Pb2Cd2SnSe5 (R3m, rhombohedral), R3m ordering, 12% unlike pairs by HSE06 => calculated band gap E_g 0.84 eV
Y4Sb3S (Pmm2, orthorhombic), (100) in-plane biaxial strain of +1.5% by MACE-MPA-0 (machine-learned potential) => volume per atom 29.6 Å3/atom
Cr2TaHfC4 (P2/m, monoclinic) by MACE-MPA-0 (machine-learned potential) (remark: not the ground state) => volume per atom 9.9 Å3/atom
Au2WS4 (I-42m, tetragonal) by LDA => directional harmonic mean hole mass ⟨1/m_h*⟩⁻¹ 0.596 m_e, VRH shear modulus G 25.40 GPa, Hill-averaged Young's modulus 63.56 GPa, single-crystal elastic constant C11 131.4 GPa, single-crystal elastic constant C12 24.87 GPa
MnCr2TiSe6 (R3, rhombohedral) by MS0 (remark: doubtful: it includes the strain energy of another functional's geometry) => formation enthalpy -0.82 eV per atom
ordered Cd0.25Hg0.75Te (Pmn21, orthorhombic), (001) in-plane biaxial strain of -2.25% by PET-OMAD-S (machine-learned potential) => E(ε) − E(0) 8.034 meV atom⁻¹, average in-plane stress (σ_xx + σ_yy)/2 (tensile > 0) -1.739 GPa
chalcopyrite CuAlS2, sheared by +6.75% between the [100] and [001] axes by HSE06 => average electron effective mass 0.24 m_e [experiment: unstrained CuAlS2 (I-42d): electron mass 0.12 m_e (single crystal, exciton reflectivity analysis)]
Li3AgH4Se4 (P2, monoclinic) by LDA => average electron effective mass 0.32 m_e
RuFeP4 (P2/m), -1% biaxial strain in the (001) plane by B1WC (remark: doubtful: the k-points may have missed a band edge, or a crossing of bands) => calculated direct band gap 1.978 eV
Sn5Ge10Pb (P3m1, trigonal) by AM05 (remark: doubtful: it includes the strain energy of another functional's geometry) => formation enthalpy 0.10 eV per atom
chalcopyrite ZnSnAs2 (I-42d), -1.5% biaxial strain in the (001) plane by PBEsol => volume per atom 24.6 Å3/atom [experiment: unstrained ZnSnAs2 (I-42d): volume 25.04 Å³/atom (diffraction)]
LuOH (R-3m, rhombohedral) by r2SCAN => lowest optical-branch frequency at the BZ center (negative for an imaginary mode) 91.06 1/cm
ordered TiMnNiGa0.5Al0.5 (P-4m2, tetragonal) by r2SCAN => compression modulus 189 GPa
Li2PtF6 (Fm-3m, cubic) by r2SCAN => average electron effective mass 1.34 m_e
Mg3Ga2O6 (R3m, rhombohedral) by PBEsol => average electron effective mass 0.28 m_e
ordered MgSn0.5Ge0.5O2 (Cm, monoclinic) by LDA (remark: doubtful: it includes the strain energy of another functional's geometry) => formation enthalpy -2.11 eV per atom